{"formula": "AsSeBr", "sg": "R3m", "xc": "DFT-LDA", "mean electron mass [electron masses]": 0.35}
{"formula": "AlB4P4Sb", "sg": "I-4", "xc": "AFQMC", "cohesive energy [eV/atom]": 4.729}
{"formula": "Mg2Hg2STe3", "sg": "Pmm2", "xc": "r²SCAN-L", "energy of formation [eV per atom]": -0.62}
{"formula": "AlYPd2", "sg": "P4/mmm", "xc": "HSEsol", "lowest optical phonon at the zone centre (negative if imaginary) [cm⁻¹]": 91.18}
{"formula": "Bi4O7", "sg": "P-1", "case": "(001) biaxial strain, ε = +2%", "xc": "HSE06 hybrid DFT", "calculated smallest direct gap [eV]": 2.414, "observed": "unstrained Bi4O7 (P-1): band gap 1.89 eV (optical gap quoted from earlier work)"}
{"formula": "ZnCd2Se3", "sg": "P3m1", "case": "-3% uniaxial strain along [0001]", "xc": "HSE06 hybrid DFT", "mean transverse strain [%]": 0.920}
{"formula": "W2CoRh", "sg": "Pmm2", "xc": "r²SCAN+rVV10", "calculated band gap [eV]": 0.00}
{"formula": "Ga2Te3", "sg": "I41md", "case": "(001) biaxial strain, ε = +0.75%", "xc": "r2SCAN meta-GGA", "lowest optical phonon at the zone centre (negative if imaginary) [cm⁻¹]": 32.93, "mean electronic relative permittivity": 6.951, "long-wavelength refractive index (mean over directions)": 2.636}
{"formula": "BaCaAu2P2", "sg": "P-3m1", "xc": "r²SCAN-L", "calculated band gap [eV]": 0.00}
{"formula": "PbCd2SSe2", "sg": "P3m1", "xc": "DFT-LDA", "shear modulus (Hill average) [GPa]": 32.90, "Young's modulus (Hill average) [GPa]": 85.81, "elastic constant C11 [GPa]": 115.0, "elastic constant C12 [GPa]": 50.49, "elastic constant C13 [GPa]": 54.89, "elastic constant C33 [GPa]": 106.7}
{"formula": "Ca2Ge4AsP3", "sg": "Pm", "case": "+4.5% [010]/[001] shear strain", "xc": "r²SCAN+rVV10", "density of states within about 0.2 eV of the Fermi level [states/eV per atom]": 0.063, "energy relative to the unstrained cell [meV/atom]": 9.062, "shear stress [GPa]": 3.086}
{"formula": "La4Ru4Si3Ge", "sg": "I4mm", "case": "under 1.5 GPa pressure", "xc": "r2SCAN meta-GGA", "remark": "without LO-TO splitting", "top optical phonon [cm⁻¹]": 357}
{"formula": "Au5Ge", "sg": "C2/m", "xc": "DFT (PBEsol)", "lowest optical phonon at the zone centre (negative if imaginary) [cm⁻¹]": 41.34}
{"formula": "MgZrN2", "sg": "I41/amd", "xc": "r2SCAN meta-GGA", "lattice constant a [Å]": 4.458, "lattice constant c [Å]": 9.208, "density [g/cm³]": 5.211, "mean distance to the nearest neighbour [Å]": 2.217}
{"formula": "CdP2", "sg": "Pna21", "case": "(001) biaxial strain, ε = +2.4%", "xc": "HSE06 hybrid DFT", "longest distance from P to its first shell of neighbours [Å]": 2.212, "strain normal to the (001) plane [%]": -2.224}
{"formula": "D022 VPd3", "sg": "I4/mmm", "xc": "HSE06 hybrid DFT", "density of states within about 0.2 eV of the Fermi level [states/eV per atom]": 0.331, "spin polarisation near the Fermi level [%]": 14.86, "largest spin moment on one atom [μB]": 1.416}
{"formula": "AgCu2Al", "sg": "P-6m2", "xc": "EAM (force field)", "volume [Å³ per atom]": 14.6}
{"formula": "Cs2Bi2O5", "sg": "P1", "case": "-1.5% uniaxial strain along [100]", "xc": "r2SCAN meta-GGA", "remark": "doubtful: this method may have relaxed the cell to another structure than the given one", "calculated band gap [eV]": 2.35}
{"formula": "PbAl2SnO6", "sg": "Amm2", "xc": "BLYP", "energy of formation [eV per atom]": -2.08}
{"formula": "Ga3GeCN3", "sg": "Pm", "case": "at 4.5 GPa", "xc": "r2SCAN meta-GGA", "volume [Å³ per atom]": 11.3}
{"formula": "In2O3", "sg": "C2/m", "case": "uniaxial strain ∥ [100]: -3%", "xc": "DFT (PBEsol)", "energy relative to the unstrained cell [meV/atom]": 3.579, "uniaxial stress, positive in tension [GPa]": -3.087}
{"formula": "Cu2SnGeO6", "sg": "Pmm2", "xc": "MS0", "remark": "not the ground state", "net moment [μB per atom]": 0.20}
{"formula": "MgPbSSe", "sg": "P4/mmm", "xc": "HSE06 hybrid DFT", "elastic constant C44 [GPa]": 26.37, "Poisson's ratio (Hill average)": 0.247, "longitudinal speed of sound in a polycrystal [km/s]": 4.264, "transverse speed of sound in a polycrystal [km/s]": 2.471, "elastic Debye temperature [K]": 282.0}
{"formula": "TiMoN", "sg": "P31m", "xc": "r2SCAN meta-GGA", "volume [Å³ per atom]": 12.0}
{"formula": "BaSnF6", "sg": "Fm-3m", "xc": "PBEsol+D3", "volume [Å³ per atom]": 23.6}
{"formula": "HgSnCl6", "sg": "R-3", "xc": "r2SCAN meta-GGA", "mean electron mass [electron masses]": 0.44}
{"formula": "Ca6InGaO2", "sg": "Fm-3m", "case": "under 1 GPa pressure", "xc": "DFT (PBEsol)", "volume [Å³ per atom]": 21.4}
{"formula": "NbCoGa2", "sg": "P4/mmm", "case": "same cell size and shape as VCoGa2", "xc": "HISS", "net moment [μB per atom]": 0.25}
{"formula": "Sc2MnOs2Sn", "sg": "P-3m1", "xc": "DFT (PBEsol)", "energy of formation [eV per atom]": -0.16}
{"formula": "BeZn3Se4", "sg": "I-42m", "xc": "DFT (PBEsol)", "lowest optical phonon at the zone centre (negative if imaginary) [cm⁻¹]": 73.39, "mean lattice thermal conductivity at 300 K [W/(m K)]": 14.61, "lattice thermal conductivity across the c axis at 300 K [W/(m K)]": 14.99, "lattice thermal conductivity along the c axis at 300 K [W/(m K)]": 13.83, "mean lattice thermal conductivity at 300 K with a single isotope of each element [W/(m K)]": 15.55}
{"formula": "SrSnS2", "sg": "R-3m", "xc": "HSE06 hybrid DFT", "calculated smallest direct gap [eV]": 1.913}
{"formula": "TiPtPd2", "sg": "P4/mmm", "xc": "DFT (PBEsol)", "lowest optical phonon at the zone centre (negative if imaginary) [cm⁻¹]": 123.7, "resistivity from phonons at 300 K (in the basal plane) [μΩ cm]": 10.38, "resistivity from phonons at 300 K (along c) [μΩ cm]": 10.21, "electron-phonon coupling constant λ": 0.063, "electrons' mean free path at 300 K [nm]": 54.36}